DFT results

With r2SCAN meta-GGA, we obtain for Cr₃Mo₅ [P4/mmm, tetragonal] a heat of formation of 0.18 eV per atom.

With HSE06 hybrid DFT, we obtain for BiTi [Pm-3m, cubic] (remark: doubtful: it includes the strain energy of another functional's geometry) a heat of formation of 0.08 eV per atom.

With PET-MAD-S 1.6 (machine-learned potential), we obtain for V₅Si [Cmmm, orthorhombic] a heat of formation of -0.27 eV per atom.

Calculations on Pb₄O₂TeSe [Amm2, orthorhombic] with r2SCAN meta-GGA yield a heat of formation of -0.75 eV per atom.

Calculations on Ca₂SbPO₆ [Cmcm, orthorhombic] with GGA-PBEsol yield a heat of formation of -2.60 eV per atom.

Calculations on SiSSe [Ima2, orthorhombic] with optB88-vdW yield a heat of formation of -0.56 eV per atom.

With HSE06 hybrid DFT, we obtain for Al₆Cu₃Ni₂Co [Pm, monoclinic] (remark: doubtful: it includes the strain energy of another functional's geometry) a heat of formation of -0.45 eV per atom.

With r2SCAN meta-GGA, we obtain for Ni₂FeS₄ [C2/m, monoclinic] (remark: doubtful: it relaxed to a cell whose proportions differ from the given one's by over 8%) a heat of formation of -0.47 eV per atom.

With PET-MAD-S 1.6+D3(BJ) (machine-learned potential), we obtain for Ba₄SbTe₂Cl [I4/mmm, tetragonal] a heat of formation of -2.07 eV per atom.

Calculations on Sr2CuN2O8 [C2/m] with rSCAN (remark: doubtful: it includes the strain energy of another functional's geometry) yield a heat of formation of -1.26 eV per atom.

Calculations on AlNi₆Mn [P4/mmm, tetragonal] with MS1 (remark: doubtful: it includes the strain energy of another functional's geometry) yield a heat of formation of -0.33 eV per atom.

With GGA-PBEsol, we obtain for Gd4GeAsSe2 [P2/m] a heat of formation of -1.63 eV per atom.

With optB88-vdW, we obtain for MgSrF₄ [I4₁/a, tetragonal] (remark: doubtful: it includes the strain energy of another functional's geometry) a heat of formation of -4.05 eV per atom.

Calculations on Ga₂TeSe₂ [P1, triclinic] with SCAN (remark: doubtful: it includes the strain energy of another functional's geometry) yield a heat of formation of -0.53 eV per atom.

Calculations on CaLi₂AsP [I4mm, tetragonal] with SCAN+rVV10 yield a heat of formation of -0.94 eV per atom.

Calculations on W₂TiSe₄Te₂ [P3m1, trigonal] with r2SCAN meta-GGA (remark: doubtful: it includes the strain energy of another functional's geometry) yield a heat of formation of -0.56 eV per atom.

Calculations on Si₄H₁₁NO₂Te [Pmn2₁, orthorhombic] with TPSS (remark: doubtful: it includes the strain energy of another functional's geometry) yield a heat of formation of -0.06 eV per atom.

Calculations on CoRuZr₄ [I422, tetragonal] with MS2 yield a heat of formation of -0.30 eV per atom.

Calculations on TaCu₃S₃Te [R3m, rhombohedral] with GGA-PBEsol yield a heat of formation of -0.53 eV per atom.

Calculations on ordered MgS₀.₂₅Se₀.₂₅Te₀.₅ [P-4m2, tetragonal] with r2SCAN meta-GGA (remark: doubtful: it includes the strain energy of another functional's geometry) yield a heat of formation of -1.28 eV per atom.

With optPBE-vdW, we obtain for Sn₆PdCo [R-3, rhombohedral] a heat of formation of -0.04 eV per atom.

Calculations on VTaCS2 [P3m1] with r2SCAN+rVV10 yield a heat of formation of -1.02 eV per atom.

Calculations on CuFe₂Ca₂ [Immm, orthorhombic] with AM05 (remark: not the ground state; doubtful: it includes the strain energy of another functional's geometry) yield a heat of formation of 0.33 eV per atom.

With HSE06 hybrid DFT, we obtain for Cd₃Ti₉CN₂ [P-3m1, trigonal] (remark: doubtful: it includes the strain energy of another functional's geometry) a heat of formation of -0.74 eV per atom.

With PET-MAD-S 1.6 (machine-learned potential), we obtain for Bi₂CuAgBa [P4/nmm, tetragonal] a heat of formation of -0.46 eV per atom.

Calculations on PtNbTi₂ [Ama2, orthorhombic] with GGA-PBEsol yield a heat of formation of -0.63 eV per atom.

With r2SCAN meta-GGA, we obtain for Hf5WZn2 [I4/mmm] a heat of formation of -0.04 eV per atom.

With PET-OMat-S (machine-learned potential), we obtain for Pd₄VW [P4/mmm, tetragonal] a heat of formation of -0.16 eV per atom.

Calculations on GaRe₂C [P6₃/mmc, hexagonal] with rSCAN (remark: doubtful: it includes the strain energy of another functional's geometry) yield a heat of formation of 0.29 eV per atom.

Calculations on Co₂IrZr₃ [P-3m1, trigonal] with OFR2 (remark: not the ground state; doubtful: it includes the strain energy of another functional's geometry) yield a heat of formation of -0.52 eV per atom.

Calculations on Ge₂Bi₂Te₅ [Cm, monoclinic] with BLYP (remark: doubtful: it includes the strain energy of another functional's geometry) yield a heat of formation of -0.05 eV per atom. When Ge2Bi2Te5 (P-3m1) is measured, the formation enthalpy is -210 kJ/mol (powder, 298 K, EMF of concentration cells).

With RPA@r2SCAN, we obtain for SrCaSn2O6 [P4/mmm] a heat of formation of -2.44 eV per atom.